First-principles data

crystal, space group, system, experiment, method, remark, result
hexagonal MoSSe, P63mc, -, -, r²SCAN, doubtful: it includes the strain energy of another functional's geometry, formation energy -0.85 eV/atom
tetragonal Ba2ScNbO6, P4/mmm, +1% [110] uniaxial strain, -, GGA-PBEsol, -, "energy relative to the unstrained cell 0.973 meV/atom; uniaxial stress, positive in tension 2.465 GPa"
o-hafnium(IV) oxide, Pca21, -, HfO2 (P21/c): volume 11.53 Å³/atom (diffraction), MACE-MPA-0 (machine-learned potential), -, volume 11.2 Å³/atom
alpha-disodium disulfide, -, -, "NaS (P63/mmc): highest zone-centre phonon 450 cm⁻¹ (powder, Raman)", GGA-PBE, without LO-TO splitting, highest zone-center phonon frequency 459 cm-1
tetragonal MnFe3PdNi3, P4mm, -1% [110] uniaxial strain, -, PET-OMat-S (machine-learned potential), -, volume 12.1 Å³/atom
TiSnS3Se, P3m1, -, -, PET-OMat-S+D3(BJ) (machine-learned potential), -, bulk modulus 39 GPa
orthorhombic ordered In0.5Al0.5N, Pmn21, -, -, GGA-PBEsol, -, volume 12.7 Å³/atom
L10 NiFe, -, "uniaxial ε_[001] = +3%, ε_⊥ = 0", "unstrained Fe0.5Ni0.5 (alloy, Fm-3m): ordered moment 2.54 μB (single crystal, for Fe, 300 K, disordered, neutron scattering)", r²SCAN, -, "density of states within about 0.2 eV of the Fermi level 0.627 states/eV per atom; mean Fermi velocity 4.952 10⁵ m/s; spin polarisation near the Fermi level -52.79 %; largest spin moment on one atom 2.941 μB; energy relative to the unstrained cell 8.021 meV/atom; uniaxial stress, positive in tension 8.212 GPa"